At the DFT-r2SCAN level, Mg4Ge2SnSiN8 in C2, no. 5 shows a mean atomic volume of 12.0 A^3/atom.
According to DFT-PBEsol, GaIn3Sb2As2 in Amm2, no. 38 has a mean atomic volume of 31.5 A^3/atom.
At the DFT-PBEsol level, ZnLiRbO2 in C2/m, no. 12 shows a mean atomic volume of 13.5 A^3/atom.
According to PET-MAD-S 1.6 (machine-learned potential), InAu3CuSb in R3m, no. 160 has a mean atomic volume of 19.2 A^3/atom.
According to PET-OMat-S (machine-learned potential), Sc4Rh2CoPd in C2/m has a mean atomic volume of 16.9 A^3/atom.
At the PET-OMat-S+D3(BJ) (machine-learned potential) level, Cu4HfZrSe6 in Pm shows a mean atomic volume of 20.4 A^3/atom.
According to DFT (LDA), Al2SrO4 in C2, no. 5 has a mean atomic volume of 13.2 A^3/atom. Experimentally, Al2SrO4 (P21) has a volume of 13.71 Å³/atom (diffraction).
At the PET-MAD-S 1.6 (machine-learned potential) level, InTi8 in I4/mmm, no. 139 shows a mean atomic volume of 17.7 A^3/atom.